Relaxed structures from a DFT study of Co on Ti's site in TiO2 (P42/mnm)

They can include metastable forms and reference structures, such as a clean host or a free molecule. Learned potentials proposed many of the starting structures, and made any amorphous part.

A periodic cell (CoO52Ti25, charge -2, net moment 3 μB), relaxed in HSE06 with forces of up to 0.27 eV/Å left:
78
Lattice="9.1927 0 -2.9531 0 4.5963 -8.8593 4.5963 9.1927 0" pbc="T T T"
Ti 11.516 11.492 -10.369
Ti 6.934 6.849 -10.339
O 10.085 8.286 -10.326
O 8.305 10.068 -10.338
O 10.084 12.894 -10.325
O 8.251 5.532 -10.217
Ti 4.597 4.597 -8.852
Ti 9.196 4.582 -8.931
O 1.45 6.038 -8.857
O 10.603 6.002 -8.858
O 3.212 7.809 -8.856
Ti 9.195 9.215 -8.871
O 5.999 10.607 -8.856
O 10.582 10.59 -8.851
O 7.784 12.389 -8.859
O 12.37 12.377 -8.865
Co 4.597 13.785 -8.858
O 5.974 6.015 -8.844
O 7.769 7.802 -8.844
Ti 4.61 9.174 -8.841
O 5.483 3.709 -7.39
O 3.695 5.486 -7.375
O 8.295 5.493 -7.361
Ti 2.278 6.88 -7.402
Ti 6.915 6.889 -7.392
O 5.489 8.305 -7.385
O 10.089 8.289 -7.378
O 3.704 10.094 -7.379
O 8.304 10.071 -7.378
O 12.893 10.094 -7.405
Ti 6.865 11.508 -7.37
Ti 11.498 11.472 -7.388
O 0.941 3.648 -7.261
O 3.218 3.173 -5.889
O 7.764 3.207 -5.924
Ti 4.605 4.59 -5.891
Ti 9.2 4.608 -5.941
O 6 6 -5.903
O 10.591 5.99 -5.915
O 3.199 7.794 -5.895
O 7.788 7.782 -5.906
Ti 4.584 9.178 -5.87
Ti 9.19 9.19 -5.92
O 6.026 10.575 -5.887
O 10.571 10.608 -5.922
O 12.849 10.133 -4.549
Ti 2.295 2.306 -4.422
Ti 6.93 2.271 -4.441
O 0.895 3.689 -4.408
O 5.484 3.712 -4.432
O 10.085 3.689 -4.43
O 3.7 5.494 -4.432
O 8.3 5.477 -4.426
Ti 2.303 6.888 -4.43
Ti 6.874 6.896 -4.422
Ti 11.513 6.898 -4.41
O 5.494 8.29 -4.448
O 10.093 8.297 -4.436
O 8.306 10.075 -4.42
O 6.006 1.392 -2.952
O 3.207 3.193 -2.959
O 7.79 3.175 -2.954
Ti 9.184 4.606 -2.969
O 6.021 5.979 -2.966
O 10.576 5.973 -2.954
O 12.339 7.745 -2.953
O 3.185 7.78 -2.953
O 7.816 7.766 -2.966
Ti 9.193 9.185 -2.956
O 1.419 1.405 -2.946
Ti 4.6 4.566 -2.935
Ti 4.604 9.194 -2.874
O 5.54 8.249 -1.594
O 3.705 0.889 -1.485
O 5.483 3.715 -1.472
O 3.703 5.498 -1.485
Ti 6.865 6.924 -1.471
Ti 2.276 2.293 -1.444

A periodic cell (CoO52Ti25, net moment 3 μB), relaxed in HSE06:
78
Lattice="9.1927 0 -2.9531 0 4.5963 -8.8593 4.5963 9.1927 0" pbc="T T T"
O 8.328 5.463 -10.402
Ti 6.89 6.901 -10.351
Ti 11.503 11.5 -10.35
O 10.091 8.306 -10.334
O 8.298 10.088 -10.331
O 10.081 12.891 -10.338
Co 0.001 4.596 -8.859
Ti 4.606 4.593 -8.86
Ti 9.191 4.589 -8.88
O 1.439 6.034 -8.859
O 6.022 5.988 -8.872
O 10.599 5.998 -8.868
O 3.204 7.798 -8.861
O 7.8 7.77 -8.87
Ti 9.213 9.203 -8.861
O 6.006 10.593 -8.859
O 7.798 12.38 -8.858
O 12.39 12.383 -8.866
Ti 4.589 9.184 -8.849
O 10.599 10.592 -8.84
O 0.868 3.728 -7.447
O 5.498 3.7 -7.376
O 3.719 5.495 -7.385
O 8.301 5.483 -7.397
Ti 2.291 6.887 -7.395
Ti 6.906 6.901 -7.393
O 5.496 8.296 -7.382
O 10.085 8.296 -7.38
O 3.704 10.078 -7.377
O 8.299 10.084 -7.382
O 12.904 10.085 -7.367
Ti 6.901 11.477 -7.391
Ti 11.492 11.48 -7.374
O 3.178 3.203 -5.918
O 7.802 3.175 -5.893
Ti 4.605 4.61 -5.909
Ti 9.204 4.607 -5.917
O 6.004 6.004 -5.903
O 10.595 5.996 -5.917
O 3.199 7.792 -5.894
O 7.789 7.784 -5.909
Ti 4.587 9.184 -5.894
Ti 9.192 9.178 -5.902
O 5.991 10.614 -5.918
O 10.616 10.585 -5.893
Ti 2.305 2.306 -4.439
Ti 6.894 2.31 -4.421
O 0.889 3.705 -4.445
O 5.495 3.705 -4.43
O 10.089 3.711 -4.434
O 3.708 5.493 -4.432
O 8.297 5.493 -4.43
Ti 2.303 6.893 -4.43
Ti 6.888 6.89 -4.421
Ti 11.502 6.898 -4.418
O 5.492 8.306 -4.414
O 10.074 8.294 -4.427
O 8.295 10.089 -4.435
O 12.925 10.061 -4.364
O 5.996 1.408 -2.954
O 3.194 3.196 -2.971
O 7.788 3.196 -2.953
Ti 9.205 4.601 -2.962
O 10.589 5.991 -2.95
O 12.354 7.754 -2.953
Ti 9.186 9.194 -2.951
O 1.404 1.405 -2.945
Ti 4.583 4.585 -2.948
O 5.993 6.018 -2.941
O 3.195 7.79 -2.944
O 7.771 7.801 -2.94
Ti 4.606 9.196 -2.928
O 3.712 0.898 -1.474
Ti 2.291 2.289 -1.463
O 5.494 3.701 -1.48
O 3.702 5.483 -1.478
Ti 6.906 6.881 -1.461
O 5.465 8.326 -1.41

A periodic cell (CoO52Ti25, charge +1, net moment 2 μB), relaxed in DD-RSH-CAM with forces of up to 0.14 eV/Å left:
78
Lattice="9.1927 0 -2.9531 0 4.5963 -8.8593 4.5963 9.1927 0" pbc="T T T"
Ti 11.497 11.512 -10.352
O 8.271 5.526 -10.266
Ti 6.919 6.881 -10.327
O 10.096 8.285 -10.333
O 8.332 10.055 -10.322
O 10.08 12.906 -10.333
Ti 4.611 4.602 -8.863
O 1.433 6.008 -8.861
O 10.608 5.971 -8.868
O 3.198 7.783 -8.868
Ti 4.571 9.202 -8.894
O 6.015 10.596 -8.86
O 10.603 10.597 -8.85
O 7.794 12.373 -8.859
O 12.4 12.395 -8.877
Ti 9.083 4.688 -8.768
O 5.989 6.019 -8.84
O 7.787 7.795 -8.837
Ti 9.293 9.12 -8.844
O 0.896 3.699 -7.412
O 5.491 3.712 -7.384
O 3.71 5.48 -7.381
Ti 2.302 6.859 -7.399
Ti 6.863 6.949 -7.377
O 5.486 8.308 -7.389
O 10.104 8.282 -7.37
O 3.704 10.081 -7.393
O 8.331 10.059 -7.385
O 12.888 10.103 -7.417
Ti 7.017 11.362 -7.386
Ti 11.437 11.523 -7.379
O 8.288 5.505 -7.35
Ti 4.583 9.173 -5.961
O 3.182 3.188 -5.916
O 7.776 3.195 -5.907
Ti 4.606 4.628 -5.899
Ti 9.215 4.582 -5.866
O 5.993 6.016 -5.893
O 10.61 6.001 -5.906
O 3.193 7.777 -5.905
O 7.783 7.793 -5.894
Ti 9.208 9.163 -5.856
O 6.005 10.609 -5.927
O 10.6 10.606 -5.916
Ti 2.279 2.335 -4.45
O 12.881 10.101 -4.467
Ti 6.89 2.316 -4.428
O 0.871 3.714 -4.414
O 5.485 3.707 -4.435
O 10.082 3.702 -4.425
O 3.71 5.485 -4.429
O 8.307 5.484 -4.411
Ti 2.329 6.863 -4.424
Ti 6.881 6.906 -4.408
Ti 11.506 6.895 -4.415
O 5.473 8.323 -4.442
O 10.087 8.304 -4.424
O 8.306 10.083 -4.431
Ti 4.53 9.277 -3.075
Co 9.067 0.123 -2.997
O 3.185 3.186 -2.966
Ti 4.605 4.559 -2.951
Ti 9.212 4.586 -2.966
O 10.602 5.994 -2.954
O 1.399 1.383 -2.94
O 6.007 1.409 -2.945
O 7.793 3.184 -2.949
O 6.01 6.005 -2.938
O 3.22 7.784 -2.94
O 7.785 7.784 -2.936
O 12.368 7.766 -2.949
Ti 9.193 9.213 -2.949
O 3.708 0.891 -1.477
Ti 2.309 2.268 -1.466
O 5.479 3.715 -1.477
O 3.707 5.486 -1.485
Ti 7.023 6.77 -1.468
O 5.513 8.274 -1.496

A periodic cell (CoO52Ti25, charge -1), relaxed in DD-RSH-CAM with forces of up to 0.18 eV/Å left:
78
Lattice="9.1927 0 -2.9531 0 4.5963 -8.8593 4.5963 9.1927 0" pbc="T T T"
Ti 11.529 11.513 -10.36
O 8.305 5.485 -10.345
Ti 6.936 6.853 -10.344
O 10.083 8.303 -10.337
O 8.309 10.086 -10.338
O 10.087 12.903 -10.335
Co 0.001 4.596 -8.858
Ti 4.599 4.594 -8.856
Ti 9.196 4.59 -8.929
O 1.389 5.985 -8.857
O 6.012 5.996 -8.86
O 10.599 6.002 -8.86
O 3.179 7.771 -8.859
O 7.791 7.781 -8.861
Ti 4.602 9.174 -8.852
Ti 9.196 9.22 -8.868
O 6.003 10.601 -8.858
O 10.606 10.607 -8.859
O 7.781 12.381 -8.858
O 12.389 12.384 -8.861
O 0.89 3.705 -7.392
O 5.488 3.706 -7.383
O 3.707 5.483 -7.382
O 8.304 5.489 -7.382
Ti 2.269 6.867 -7.401
Ti 6.911 6.892 -7.391
O 5.486 8.297 -7.385
O 10.086 8.304 -7.382
O 3.71 10.082 -7.383
O 8.307 10.08 -7.383
O 12.897 10.083 -7.384
Ti 6.857 11.519 -7.378
Ti 11.5 11.471 -7.386
O 3.186 3.192 -5.906
O 7.793 3.184 -5.907
Ti 4.61 4.594 -5.896
Ti 9.205 4.611 -5.93
O 6.007 6.004 -5.903
O 10.605 6.008 -5.906
O 3.188 7.78 -5.904
O 7.785 7.785 -5.907
Ti 4.582 9.179 -5.882
Ti 9.189 9.196 -5.913
O 5.999 10.603 -5.904
O 10.609 10.597 -5.906
Ti 2.296 2.314 -4.431
Ti 6.939 2.268 -4.43
O 0.894 3.707 -4.43
O 5.486 3.708 -4.429
O 10.083 3.707 -4.428
O 3.706 5.486 -4.43
O 8.307 5.491 -4.427
Ti 2.304 6.894 -4.429
Ti 6.883 6.901 -4.422
Ti 11.523 6.915 -4.414
O 5.489 8.3 -4.429
O 10.086 8.306 -4.43
O 8.304 10.085 -4.428
O 12.904 10.084 -4.42
O 1.405 1.406 -2.951
O 6.012 1.407 -2.952
O 3.185 3.182 -2.952
O 7.792 3.189 -2.954
Ti 9.192 4.61 -2.958
O 10.616 6.019 -2.954
O 3.195 7.787 -2.953
O 7.782 7.792 -2.953
O 12.403 7.803 -2.954
Ti 9.192 9.192 -2.955
Ti 4.6 4.568 -2.943
O 6.002 6.007 -2.95
Ti 4.605 9.193 -2.878
O 3.705 0.886 -1.477
Ti 2.267 2.278 -1.454
O 5.482 3.705 -1.474
O 3.71 5.485 -1.475
Ti 6.861 6.925 -1.469
O 5.488 8.303 -1.466

A periodic cell (CoO52Ti25, charge -2, net moment 3 μB), relaxed in DD-RSH-CAM with forces of up to 0.15 eV/Å left:
78
Lattice="9.1927 0 -2.9531 0 4.5963 -8.8593 4.5963 9.1927 0" pbc="T T T"
Ti 11.512 11.49 -10.362
Ti 6.938 6.849 -10.34
O 10.085 8.294 -10.327
O 8.308 10.066 -10.338
O 10.079 12.897 -10.325
O 8.255 5.534 -10.211
Co 0.002 4.596 -8.859
Ti 4.598 4.606 -8.854
Ti 9.194 4.588 -8.919
O 10.609 6.009 -8.855
O 1.47 6.057 -8.858
O 3.214 7.812 -8.856
Ti 9.189 9.213 -8.868
O 6.001 10.618 -8.856
O 10.585 10.593 -8.851
O 7.777 12.393 -8.859
O 12.37 12.377 -8.863
O 5.979 6.022 -8.842
O 7.768 7.801 -8.842
Ti 4.608 9.18 -8.849
O 5.48 3.712 -7.392
O 3.705 5.487 -7.375
O 8.3 5.492 -7.362
Ti 2.284 6.889 -7.394
Ti 6.914 6.893 -7.385
O 5.491 8.312 -7.386
O 10.086 8.296 -7.378
O 3.708 10.09 -7.38
O 8.308 10.071 -7.379
O 12.899 10.092 -7.406
Ti 6.86 11.523 -7.371
Ti 11.496 11.479 -7.393
O 0.941 3.655 -7.255
O 3.217 3.173 -5.886
O 7.763 3.207 -5.927
Ti 4.604 4.59 -5.892
Ti 9.198 4.604 -5.934
O 6.005 6.004 -5.906
O 10.594 5.995 -5.917
O 3.2 7.794 -5.894
O 7.788 7.785 -5.906
Ti 4.593 9.186 -5.878
Ti 9.192 9.198 -5.92
O 6.031 10.582 -5.885
O 10.577 10.615 -5.925
O 12.853 10.133 -4.556
Ti 2.299 2.309 -4.419
Ti 6.935 2.264 -4.441
O 0.894 3.697 -4.407
O 5.485 3.719 -4.433
O 10.085 3.699 -4.432
O 3.708 5.492 -4.433
O 8.302 5.476 -4.426
Ti 2.303 6.893 -4.43
Ti 6.88 6.896 -4.428
Ti 11.509 6.897 -4.417
O 5.494 8.296 -4.448
O 10.088 8.302 -4.436
O 8.313 10.077 -4.419
O 6.018 1.396 -2.953
O 3.208 3.196 -2.96
O 7.792 3.17 -2.956
Ti 9.184 4.606 -2.962
O 6.026 5.988 -2.969
O 10.579 5.976 -2.955
O 12.323 7.732 -2.954
O 3.184 7.779 -2.957
O 7.815 7.766 -2.97
Ti 9.194 9.181 -2.957
O 1.423 1.411 -2.948
Ti 4.606 4.575 -2.942
Ti 4.602 9.197 -2.891
O 5.539 8.254 -1.601
O 3.714 0.891 -1.486
Ti 2.281 2.3 -1.452
O 5.485 3.723 -1.473
O 3.708 5.495 -1.484
Ti 6.857 6.935 -1.471

A periodic cell (CoO52Ti25, charge -3, net moment 2 μB), relaxed in DD-RSH-CAM with forces of up to 0.20 eV/Å left:
78
Lattice="9.1927 0 -2.9531 0 4.5963 -8.8593 4.5963 9.1927 0" pbc="T T T"
Ti 11.514 11.487 -10.37
Ti 6.936 6.841 -10.345
O 10.071 8.297 -10.323
O 8.302 10.068 -10.334
O 10.077 12.899 -10.327
O 8.229 5.519 -10.211
O 10.577 5.974 -8.954
Co 0.002 4.596 -8.859
Ti 4.602 4.607 -8.853
Ti 9.214 4.605 -8.918
O 1.478 6.06 -8.876
O 3.223 7.822 -8.881
Ti 4.608 9.165 -8.86
Ti 9.189 9.221 -8.856
O 6.004 10.624 -8.863
O 7.777 12.395 -8.855
O 12.363 12.367 -8.854
O 5.976 6.018 -8.836
O 7.775 7.796 -8.846
O 10.579 10.582 -8.848
O 5.484 3.706 -7.396
O 3.714 5.48 -7.376
O 8.308 5.504 -7.363
Ti 2.28 6.887 -7.372
Ti 6.924 6.897 -7.386
O 5.511 8.322 -7.394
O 10.066 8.311 -7.374
O 3.723 10.1 -7.389
O 8.292 10.081 -7.375
O 12.892 10.078 -7.405
Ti 6.849 11.518 -7.36
Ti 11.502 11.492 -7.401
O 0.927 3.634 -7.257
O 3.233 7.822 -5.997
O 3.22 3.185 -5.892
O 7.758 3.198 -5.934
Ti 4.599 4.578 -5.884
Ti 9.224 4.626 -5.92
O 6.007 6.005 -5.911
O 7.787 7.783 -5.9
Ti 4.569 9.163 -5.892
Ti 9.196 9.211 -5.927
O 6.036 10.59 -5.877
O 10.574 10.603 -5.92
O 10.561 5.966 -5.815
O 12.867 10.154 -4.555
Ti 6.945 2.27 -4.451
Ti 2.293 2.297 -4.411
O 0.901 3.71 -4.407
O 5.501 3.708 -4.437
O 10.071 3.689 -4.423
O 3.727 5.477 -4.438
O 8.283 5.466 -4.417
Ti 2.301 6.894 -4.429
Ti 6.87 6.892 -4.426
Ti 11.514 6.901 -4.44
O 5.486 8.284 -4.449
O 10.079 8.309 -4.436
O 8.309 10.082 -4.415
O 1.43 1.422 -2.957
O 6.017 1.393 -2.956
O 3.215 3.207 -2.964
Ti 4.605 4.567 -2.955
Ti 9.186 4.622 -2.952
O 6.019 5.992 -2.966
O 7.818 7.77 -2.976
Ti 9.191 9.181 -2.958
O 7.789 3.164 -2.949
O 10.571 5.967 -2.93
O 12.315 7.728 -2.936
O 3.217 7.814 -2.858
Ti 4.58 9.183 -2.893
O 5.564 8.269 -1.6
O 3.717 0.889 -1.485
O 5.491 3.721 -1.477
O 3.723 5.491 -1.489
Ti 6.857 6.946 -1.466
Ti 2.279 2.301 -1.442

A periodic cell (CoO52Ti25, charge -1, net moment 2 μB), relaxed in DD-RSH-CAM:
78
Lattice="9.1927 0 -2.9531 0 4.5963 -8.8593 4.5963 9.1927 0" pbc="T T T"
Ti 11.508 11.492 -10.36
O 8.304 5.482 -10.345
Ti 6.913 6.874 -10.349
O 10.084 8.305 -10.332
O 8.299 10.078 -10.333
O 10.076 12.893 -10.333
Co 0.002 4.596 -8.859
Ti 4.604 4.595 -8.858
Ti 9.194 4.591 -8.926
O 6.012 6 -8.864
O 10.607 6.006 -8.863
O 1.472 6.061 -8.858
O 3.213 7.81 -8.858
O 7.787 7.774 -8.863
Ti 9.203 9.21 -8.865
O 6.006 10.608 -8.856
O 7.788 12.385 -8.858
O 12.378 12.376 -8.865
Ti 4.601 9.179 -8.845
O 10.593 10.591 -8.842
O 0.89 3.707 -7.391
O 5.49 3.707 -7.383
O 3.72 5.492 -7.381
O 8.299 5.483 -7.39
Ti 2.289 6.89 -7.397
Ti 6.913 6.895 -7.39
O 5.495 8.305 -7.38
O 10.081 8.298 -7.379
O 3.71 10.079 -7.375
O 8.3 10.078 -7.38
O 12.904 10.087 -7.376
Ti 6.882 11.5 -7.381
Ti 11.502 11.475 -7.388
O 3.186 3.193 -5.908
O 7.786 3.179 -5.904
Ti 4.606 4.601 -5.902
Ti 9.204 4.609 -5.937
O 6.006 6.007 -5.904
O 10.594 5.995 -5.921
O 3.2 7.794 -5.89
O 7.786 7.782 -5.907
Ti 4.587 9.182 -5.874
Ti 9.191 9.188 -5.909
O 6.007 10.61 -5.907
O 10.606 10.595 -5.903
Ti 2.294 2.311 -4.425
Ti 6.914 2.288 -4.432
O 0.888 3.702 -4.436
O 5.493 3.711 -4.431
O 10.084 3.709 -4.436
O 3.712 5.491 -4.433
O 8.298 5.484 -4.432
Ti 2.304 6.893 -4.43
Ti 6.881 6.896 -4.424
Ti 11.504 6.895 -4.415
O 5.494 8.306 -4.421
O 10.073 8.297 -4.43
O 8.303 10.082 -4.429
O 12.903 10.081 -4.42
O 6.006 1.404 -2.954
O 3.2 3.198 -2.969
O 7.787 3.18 -2.955
Ti 9.192 4.606 -2.967
O 10.579 5.978 -2.953
O 12.321 7.728 -2.954
Ti 9.187 9.192 -2.953
O 1.414 1.412 -2.947
Ti 4.592 4.578 -2.944
O 6.007 6.015 -2.948
O 3.186 7.782 -2.949
O 7.781 7.788 -2.948
Ti 4.604 9.194 -2.883
O 3.717 0.896 -1.478
Ti 2.286 2.298 -1.454
O 5.494 3.711 -1.479
O 3.708 5.484 -1.48
Ti 6.883 6.907 -1.463
O 5.489 8.307 -1.466

A periodic cell (CoO52Ti25, charge -1, net moment 4 μB), relaxed in DD-RSH-CAM with forces of up to 0.19 eV/Å left:
78
Lattice="9.1927 0 -2.9531 0 4.5963 -8.8593 4.5963 9.1927 0" pbc="T T T"
Ti 11.51 11.497 -10.353
O 8.316 5.476 -10.34
Ti 6.928 6.863 -10.347
O 10.084 8.304 -10.335
O 8.3 10.081 -10.337
O 10.078 12.897 -10.331
Co 0.003 4.596 -8.859
Ti 4.598 4.598 -8.856
Ti 9.208 4.576 -8.89
O 1.443 6.035 -8.857
O 6.01 6 -8.859
O 10.605 6.007 -8.859
O 3.202 7.796 -8.859
O 7.789 7.774 -8.86
Ti 9.2 9.213 -8.866
O 6.006 10.609 -8.858
O 10.594 10.596 -8.855
O 7.781 12.386 -8.859
O 12.378 12.381 -8.864
Ti 4.602 9.177 -8.85
O 5.483 3.71 -7.387
O 3.712 5.488 -7.377
O 8.305 5.488 -7.378
Ti 2.286 6.886 -7.391
Ti 6.915 6.892 -7.389
O 5.493 8.302 -7.386
O 10.086 8.301 -7.382
O 3.71 10.083 -7.377
O 8.305 10.075 -7.385
O 12.897 10.09 -7.394
Ti 6.869 11.51 -7.374
Ti 11.49 11.488 -7.387
O 0.918 3.678 -7.312
O 3.204 3.179 -5.893
O 7.774 3.197 -5.92
Ti 4.606 4.597 -5.896
Ti 9.198 4.611 -5.923
O 6.006 6.003 -5.903
O 10.598 6.001 -5.913
O 3.196 7.788 -5.898
O 7.787 7.786 -5.908
Ti 4.593 9.18 -5.889
Ti 9.191 9.192 -5.915
O 6.02 10.592 -5.891
O 10.589 10.609 -5.918
O 12.875 10.111 -4.499
Ti 2.306 2.299 -4.425
Ti 6.927 2.277 -4.439
O 0.896 3.699 -4.419
O 5.488 3.714 -4.427
O 10.083 3.705 -4.434
O 3.707 5.488 -4.429
O 8.3 5.487 -4.426
Ti 2.303 6.893 -4.429
Ti 6.879 6.898 -4.424
Ti 11.507 6.9 -4.421
O 5.488 8.3 -4.433
O 10.081 8.301 -4.435
O 8.31 10.079 -4.425
O 6.012 1.403 -2.953
O 3.199 3.193 -2.956
O 7.788 3.18 -2.954
Ti 9.191 4.609 -2.962
O 6.005 6.014 -2.952
O 10.591 5.993 -2.953
O 3.188 7.781 -2.953
O 7.783 7.788 -2.953
O 12.35 7.754 -2.954
Ti 9.194 9.189 -2.954
O 1.415 1.407 -2.948
Ti 4.596 4.574 -2.943
Ti 4.589 9.209 -2.92
O 3.715 0.892 -1.48
Ti 2.283 2.293 -1.46
O 5.492 3.708 -1.475
O 3.708 5.485 -1.477
Ti 6.868 6.918 -1.465
O 5.477 8.313 -1.472

A periodic cell (CoO52Ti25, charge -1, net moment 4 μB), relaxed in DD-RSH-CAM with forces of up to 0.17 eV/Å left:
78
Lattice="9.1927 0 -2.9531 0 4.5963 -8.8593 4.5963 9.1927 0" pbc="T T T"
O 8.281 5.509 -10.269
Ti 6.935 6.857 -10.341
O 10.085 8.298 -10.333
O 8.311 10.077 -10.339
Ti 11.513 11.499 -10.346
O 10.086 12.902 -10.332
Co 0.002 4.596 -8.859
Ti 4.599 4.605 -8.856
Ti 9.194 4.59 -8.892
O 1.405 5.998 -8.858
O 10.603 6.005 -8.855
O 3.187 7.781 -8.857
O 7.782 7.791 -8.851
Ti 4.6 9.175 -8.856
Ti 9.187 9.213 -8.866
O 5.999 10.61 -8.857
O 10.6 10.604 -8.864
O 7.776 12.388 -8.86
O 12.382 12.382 -8.86
O 5.998 6.008 -8.85
O 5.484 3.708 -7.388
O 3.703 5.483 -7.38
O 8.305 5.492 -7.365
Ti 2.284 6.885 -7.387
Ti 6.906 6.896 -7.388
O 5.486 8.304 -7.389
O 10.087 8.302 -7.381
O 3.708 10.088 -7.387
O 8.31 10.079 -7.381
O 12.897 10.085 -7.401
Ti 6.864 11.52 -7.383
Ti 11.49 11.481 -7.382
O 0.915 3.681 -7.315
O 3.198 3.182 -5.895
O 7.781 3.195 -5.917
Ti 4.607 4.594 -5.894
Ti 9.196 4.6 -5.92
O 6.006 6.003 -5.904
O 10.604 6.006 -5.903
O 3.19 7.783 -5.908
O 7.787 7.786 -5.907
Ti 4.595 9.19 -5.891
Ti 9.189 9.194 -5.917
O 6.013 10.593 -5.894
O 10.595 10.606 -5.916
O 12.879 10.107 -4.496
Ti 2.306 2.306 -4.431
Ti 6.932 2.267 -4.429
O 0.896 3.704 -4.412
O 5.483 3.711 -4.431
O 10.085 3.701 -4.424
O 3.706 5.487 -4.43
O 8.307 5.485 -4.423
Ti 2.303 6.893 -4.429
Ti 6.888 6.894 -4.425
Ti 11.51 6.9 -4.426
O 5.489 8.297 -4.446
O 10.09 8.306 -4.432
O 8.309 10.081 -4.423
O 1.412 1.407 -2.952
O 6.018 1.4 -2.951
O 7.795 3.179 -2.954
Ti 9.193 4.61 -2.955
O 6.012 5.997 -2.96
O 10.607 6.008 -2.955
O 3.191 7.784 -2.957
O 7.796 7.781 -2.962
O 12.388 7.791 -2.953
Ti 9.193 9.183 -2.955
O 3.193 3.185 -2.947
Ti 4.609 4.575 -2.944
Ti 4.602 9.195 -2.918
O 3.707 0.887 -1.48
Ti 2.28 2.291 -1.467
O 5.481 3.712 -1.473
O 3.708 5.491 -1.479
Ti 6.861 6.927 -1.471
O 5.512 8.279 -1.542

A periodic cell (CoO52Ti25, charge +1, net moment 4 μB), relaxed in DD-RSH-CAM with forces of up to 0.12 eV/Å left:
78
Lattice="9.1927 0 -2.9531 0 4.5963 -8.8593 4.5963 9.1927 0" pbc="T T T"
O 8.306 5.486 -10.335
Ti 6.92 6.875 -10.348
O 10.087 8.297 -10.339
O 8.313 10.077 -10.324
Ti 11.484 11.525 -10.346
O 10.081 12.9 -10.336
Ti 4.638 4.558 -8.856
O 1.434 6.021 -8.863
O 6.013 6.002 -8.863
O 10.593 5.985 -8.874
O 3.2 7.788 -8.863
O 7.794 7.775 -8.861
Ti 4.604 9.165 -8.886
Ti 9.261 9.162 -8.875
O 12.405 12.392 -8.875
Co 0.01 4.588 -8.843
Ti 9.065 4.705 -8.764
O 6.013 10.598 -8.845
O 10.612 10.591 -8.844
O 7.792 12.375 -8.846
O 0.931 3.667 -7.359
O 5.487 3.715 -7.378
O 3.709 5.493 -7.39
Ti 2.292 6.875 -7.402
Ti 6.849 6.96 -7.389
O 5.488 8.305 -7.395
O 10.098 8.284 -7.381
O 8.333 10.049 -7.38
O 3.703 10.08 -7.393
O 12.916 10.077 -7.396
Ti 7.032 11.344 -7.382
Ti 11.522 11.442 -7.355
O 8.291 5.5 -7.349
O 3.186 3.185 -5.911
O 7.781 3.187 -5.893
Ti 9.262 4.561 -5.862
Ti 4.581 4.657 -5.946
O 5.996 6.008 -5.905
O 10.607 6 -5.902
O 3.187 7.789 -5.909
O 7.796 7.782 -5.907
Ti 9.215 9.131 -5.864
Ti 4.527 9.23 -5.943
O 6.012 10.602 -5.921
O 10.607 10.601 -5.904
Ti 2.274 2.344 -4.457
O 5.502 8.291 -4.461
O 12.856 10.127 -4.472
Ti 6.767 2.439 -4.43
O 0.875 3.715 -4.42
O 5.46 3.737 -4.434
O 10.085 3.707 -4.418
O 3.695 5.504 -4.431
O 8.305 5.482 -4.421
Ti 6.938 6.836 -4.423
Ti 2.305 6.89 -4.428
Ti 11.504 6.909 -4.408
O 10.087 8.3 -4.42
O 8.306 10.075 -4.436
O 6.003 1.413 -2.964
O 3.18 3.198 -2.968
O 7.78 3.189 -2.967
O 6.001 6.013 -2.952
O 10.593 6.002 -2.95
O 7.78 7.787 -2.95
Ti 4.733 9.08 -3.034
Ti 9.154 9.229 -2.953
O 1.385 1.399 -2.937
Ti 4.543 4.616 -2.933
Ti 9.187 4.627 -2.925
O 3.198 7.804 -2.937
O 12.36 7.767 -2.949
O 3.709 0.891 -1.478
Ti 2.311 2.264 -1.464
O 5.477 3.715 -1.489
O 3.706 5.492 -1.476
Ti 6.882 6.904 -1.461
O 5.486 8.306 -1.472

A periodic cell (CoO52Ti25, charge -2, net moment 1 μB), relaxed in DD-RSH-CAM:
78
Lattice="9.1927 0 -2.9531 0 4.5963 -8.8593 4.5963 9.1927 0" pbc="T T T"
Ti 11.511 11.488 -10.366
Ti 6.938 6.846 -10.339
O 10.084 8.294 -10.326
O 8.302 10.064 -10.334
O 10.076 12.892 -10.327
O 8.267 5.523 -10.245
Ti 4.596 4.595 -8.852
Ti 9.198 4.585 -8.936
O 10.608 6.006 -8.856
O 1.478 6.066 -8.854
O 3.217 7.814 -8.856
Ti 9.194 9.211 -8.868
O 6.002 10.614 -8.854
O 7.78 12.388 -8.858
O 12.369 12.374 -8.866
Co 4.597 13.785 -8.858
O 5.984 6.012 -8.848
O 7.768 7.791 -8.847
Ti 4.612 9.179 -8.845
O 10.582 10.588 -8.845
O 5.481 3.709 -7.388
O 3.708 5.487 -7.376
O 8.295 5.486 -7.368
Ti 2.285 6.885 -7.397
Ti 6.913 6.887 -7.39
O 5.49 8.308 -7.383
O 10.082 8.291 -7.377
O 3.706 10.085 -7.377
O 8.303 10.068 -7.378
O 12.898 10.091 -7.398
Ti 6.861 11.516 -7.366
Ti 11.502 11.471 -7.394
O 0.933 3.665 -7.289
O 3.21 3.175 -5.889
O 7.765 3.196 -5.92
Ti 4.606 4.59 -5.892
Ti 9.198 4.606 -5.94
O 6.004 6.003 -5.903
O 10.588 5.988 -5.921
O 3.201 7.795 -5.888
O 7.784 7.779 -5.906
Ti 4.585 9.18 -5.871
Ti 9.189 9.191 -5.918
O 6.024 10.586 -5.89
O 10.579 10.606 -5.922
O 12.857 10.116 -4.521
Ti 2.292 2.307 -4.417
Ti 6.933 2.263 -4.445
O 0.89 3.693 -4.415
O 5.485 3.715 -4.432
O 10.083 3.698 -4.433
O 3.706 5.491 -4.433
O 8.299 5.474 -4.428
Ti 2.303 6.889 -4.429
Ti 6.876 6.897 -4.423
Ti 11.506 6.892 -4.416
O 5.494 8.297 -4.441
O 10.081 8.296 -4.435
O 8.308 10.074 -4.422
O 6.01 1.393 -2.952
O 3.207 3.195 -2.965
O 7.787 3.167 -2.957
Ti 9.183 4.601 -2.965
O 6.021 5.99 -2.962
O 10.571 5.967 -2.955
O 12.311 7.716 -2.956
O 3.18 7.776 -2.955
O 7.806 7.769 -2.962
Ti 9.194 9.187 -2.956
O 1.42 1.408 -2.945
Ti 4.601 4.57 -2.939
Ti 4.603 9.191 -2.869
O 5.524 8.257 -1.565
O 3.713 0.891 -1.483
O 5.485 3.719 -1.475
O 3.704 5.489 -1.485
Ti 6.861 6.927 -1.472
Ti 2.281 2.297 -1.447
